Simulation summary

We ran r²SCAN + spin-orbit coupling on CuMn$_{2}$S$_{4}$ (#227) and found that its net spin magnetization is 0.67 T.
When SiSe (#5) is calculated with r²SCAN+rVV10, the Si 3p electron count per atom (filled states) is 2.5, the Se 4p electron count per atom (filled states) is 4.4 and the Se 4p-band center vs. E$_{F}$ (occupied states) is -3.82 eV.
We ran r²SCAN on MgIrZn$_{4}$ (#191) and found that its interband contribution to ε$_{2}$ at 3 eV is 14 and its interband contribution to ε$_{2}$ at 5 eV is 8.1.
We ran r²SCAN on Gd$_{2}$Pt (#62) and found that its L* value is 74, its color coordinate a* is 3, its CIELAB b* is 9 and its C* value in CIELAB color space is 9.
When Ba$_{2}$GdCmO$_{6}$ (#225) is calculated with HSE, the theoretical E$_{gap}$ is 0.00 eV.
We ran r²SCAN on CaPt$_{5}$Ga$_{2}$ (#71) and found that its electric field gradient V$_{zz}$ at Ca is 1.56 ×10²¹ V/m², its asymmetry parameter of the electric field gradient at Ca is 0.18, its Ca quadrupolar coupling constant C$_{Q}$ (absolute value) is 1.54 MHz, its highest-frequency Ca NQR line is 0.329 MHz, its electric field gradient V$_{zz}$ at Ga is -6.88 ×10²¹ V/m² and its asymmetry parameter of the electric field gradient at Ga is 0.93.
We ran r²SCAN on LaAc$_{3}$N$_{4}$ (#65) and found that its volume is 20.6 Å³ per atom.
We ran r²SCAN+rVV10 on RbCmPo2 (R-3m) and found that its d$_{NN}$(Cm–Po) is 3.23 Å and its Rb–Po nearest-neighbor distance is 3.69 Å.
When Mn$_{2}$ZrGe$_{4}$O$_{12}$ (#125) is calculated with r²SCAN+U, the Ge 4p electron count per atom (filled states) is 1.0, the Ge 4p-band center vs. VBM (occupied states) is -5.91 eV, the O 2p electron count per atom (filled states) is 5.1 and the O 2p-band center vs. VBM (occupied states) is -4.19 eV.
We ran r²SCAN on Ba$_{2}$PdAl$_{3}$ (#194) and found that its Ba 5d partial density of states at the Fermi level per eV per Ba atom is 0.57, its Pd 4d partial density of states at the Fermi level per eV per Pd atom is 0.19 and its Al 3p partial density of states at the Fermi level per eV per Al atom is 0.55.
We ran r²SCAN on CeTm$_{3}$S$_{6}$ (#11) and found that its electron DOS mass m$_{de}$ is 0.82 m0, its effective conduction band density of states (300 K) is 1.9e+19 cm^-3, its E(next same-spin CB) − E(lowest CB) is 0.35 eV, its density of states effective mass of holes is 22 m0, its N$_{V}$ (300 K) is 2.5e+21 cm^-3 and its splitting between the top valence band and the next same-spin band is 0.00 eV.
We ran r²SCAN on Nb$_{6}$WIn (#200) and found that its volume is 18.1 Å³ per atom.
We ran r²SCAN on CaPt$_{2}$Zn$_{3}$ (#191) and found that its L* value is 85, its color coordinate a* is 1, its CIELAB b* is 14 and its C* value in CIELAB color space is 14.
We ran r²SCAN on RhPdAl$_{4}$ (#12) and found that its maximum ρλ over the transport axes is 35.7 ×10⁻¹⁶ Ω m².
We ran r²SCAN on columbite TiO$_{2}$ and found that its Ti 3d electron count per atom (filled states) is 1.9, its Ti 3d-band center vs. VBM (occupied states) is -3.23 eV, its O 2p electron count per atom (filled states) is 4.9 and its O 2p-band center vs. VBM (occupied states) is -2.41 eV.
When Ra$_{3}$Yb$_{4}$O$_{9}$ (#155) is calculated with r²SCAN shifted to the HSE06 gap, the direct-transition absorption onset at α = 1 × 10⁴ cm⁻¹ is 4.26 eV, the theoretical absorption edge offset above E$_{g}$ is 0.01 eV, the direct-transition absorption onset at α = 10 × 10⁴ cm⁻¹ is 4.31 eV, the α$_{direct}$ at λ = 589 nm is 0.00 per μm and the ideal PCE at 0.5 μm absorber thickness (direct transitions only) is 0.0 %.
We ran r²SCAN+rVV10 on K2SmYS4 (P2/m) and found that its average electron effective mass is 0.59 m0.
We ran GW (G0W0 from r²SCAN) on CaMg$_{2}$Bi$_{2}$ (#164) and found that its theoretical E$_{g}$^dir is 1.48 eV, its QP renormalization factor Z$_{VBM}$ is 0.78, its spectral weight of the quasiparticle peak at the CBM is 0.79, its theoretical band gap including spin-orbit coupling is 0.94 eV and its theoretical min. direct gap (incl. SOC) is 0.94 eV.
We ran r²SCAN on Lu2HfIr3 (P4/mmm) and found that its Bader partial charge averaged over Lu sites is 1.63 e, its Bader partial charge averaged over Hf sites is 1.83 e and its Bader partial charge averaged over Ir sites is -1.70 e.
We ran r²SCAN on Sc$_{4}$BBr$_{3}$Cl$_{2}$ (#12) and found that its maximum ρλ over the transport axes is 295 ×10⁻¹⁶ Ω m².
Experimentally, ZrO2 (phase not stated) has a band gap of 5.8 eV (gate oxide). We ran HSE on ZrO$_{2}$ (#29) and found that its theoretical E$_{gap}$ is 5.50 eV.
When Cr$_{2}$Ni$_{5}$Ir$_{2}$ (#2) is calculated with r²SCAN, the Ni–Ni nearest-neighbor distance is 2.49 Å, the Ni–Ir nearest-neighbor distance is 2.50 Å and the Cr–Ir nearest-neighbor distance is 2.53 Å.
Experimentally, ZnSe (F-43m) has an electronic permittivity of 6.2. Experimentally, ZnSe (cubic, F-43m) has a refractive index of 2.6 (single crystal, at 633 nm). We ran r²SCAN shifted to the HSE06 gap on ZnSe (P63mc) and found that its long-wavelength limit of the optical refractive index n$_{∞}$ is 2.46, its electronic contribution to the dielectric constant is 6.04, its index of refraction n for 589 nm light is 2.63, its birefringence in the long-wavelength limit is 0.004, its refractive-index anisotropy at 589 nm is 0.003 and its direct-transition absorption onset at α = 1 × 10⁴ cm⁻¹ is 2.46 eV.
We ran r²SCAN on Ag$_{2}$ScO$_{4}$ (#15) and found that its electron DOS mass m$_{de}$ is 4.5 m0, its effective conduction band density of states (300 K) is 2.4e+20 cm^-3, its E(next same-spin CB) − E(lowest CB) is 0.00 eV, its valence-band hole effective mass is 4.2 m0, its density of states effective mass of holes is 5.0 m0 and its N$_{V}$ (300 K) is 2.8e+20 cm^-3.